Calculated properties

Q: What does PBEsol give for Hf2CPo [#194]?
A: The bulk modulus is 142 GPa.

Task: estimate the r²SCAN result for Cu9Be5AuSi5S20 [I-4].
Answer: bulk modulus 93 GPa

Task: estimate the r²SCAN result for sulvanite Cu3VS4.
Answer: bulk modulus 47 GPa

Task: estimate the r²SCAN result for MgCoGe [#129].
Answer: bulk modulus 90 GPa

Task: estimate the PBEsol result for K2TlSbTe3 [#198].
Answer: bulk modulus 14 GPa

Task: estimate the r²SCAN result for CaFe2O4-type BaGd2O4.
Answer: bulk modulus 117 GPa

Task: estimate the r²SCAN result for WRe8C [Pmn21].
Answer: bulk modulus 384 GPa

Task: estimate the r²SCAN result for BaSr3OTe3 [P4/nmm].
Answer: bulk modulus 32 GPa

Q: What does r2SCAN+rVV10 give for LiSr2Ge3 [#70]?
A: The bulk modulus is 45 GPa.

Q: What does r2SCAN+U give for Zn3W3O8 [#8]?
A: The bulk modulus is 192 GPa.

Q: What does r²SCAN give for Ga10ON8 [#156]?
A: The bulk modulus is 166 GPa.

Q: What does r²SCAN give for LaGaC3 [P6/mmm]?
A: The bulk modulus is 132 GPa.

Task: estimate the r²SCAN result for AgCd3 [#187].
Answer: bulk modulus 68 GPa

Q: What does r2SCAN+U give for CrF2 [#136]?
A: The bulk modulus is 51 GPa.

Q: What does r²SCAN give for LiAg2SbS4 [#121]?
A: The bulk modulus is 42 GPa.

Task: estimate the r2SCAN+rVV10 result for Ag2CdSiTe2Se2 [#5].
Answer: bulk modulus 45 GPa

Q: What does PBEsol give for SrGe3Si4 [#166]?
A: The bulk modulus is 71 GPa.

Task: estimate the r²SCAN result for V2Au3N [#164].
Answer: bulk modulus 174 GPa

Task: estimate the r²SCAN result for LiMoO3 [#161].
Answer: bulk modulus 142 GPa

Q: What does r2SCAN+U give for ZnPt3O7 [Pmn21]?
A: The bulk modulus is 218 GPa.

Q: What does PBEsol give for WAlB MAB phase?
A: The bulk modulus is 240 GPa.

Q: What does r2SCAN+rVV10 give for BiNOF6 [#2]?
A: The bulk modulus is 22 GPa.

Q: What does r²SCAN give for LiTiIrSi [#216]?
A: The bulk modulus is 184 GPa.

Q: What does r2SCAN+rVV10 give for HfSnO3 [R-3]?
A: The bulk modulus is 41 GPa.

Q: What does r²SCAN give for Cs2RbCa2Mo2O8(AsO4) [#15]?
A: The bulk modulus is 45 GPa.

Q: What does r²SCAN give for Na3NbO4 [I-43m]?
A: The bulk modulus is 73 GPa.

Task: estimate the r2SCAN+rVV10 result for LiIn2S4 [#227].
Answer: bulk modulus 54 GPa

Q: What does r²SCAN give for PaCoC2 [#129]?
A: The bulk modulus is 258 GPa.

Q: What does r2SCAN+U give for Mn4Al3As3TeSe3 [#31]?
A: The bulk modulus is 58 GPa.

Task: estimate the r²SCAN result for K3LiSi4 [#14].
Answer: bulk modulus 17 GPa

Task: estimate the r²SCAN result for MgB2 [#65].
Answer: bulk modulus 139 GPa
In experiments on MgB2 (P6/mmm), the bulk modulus is 151 GPa (X-ray powder diffraction in diamond anvil cell).

Q: What does r²SCAN give for Fe3Co2NiSi2 [R3m]?
A: The bulk modulus is 208 GPa.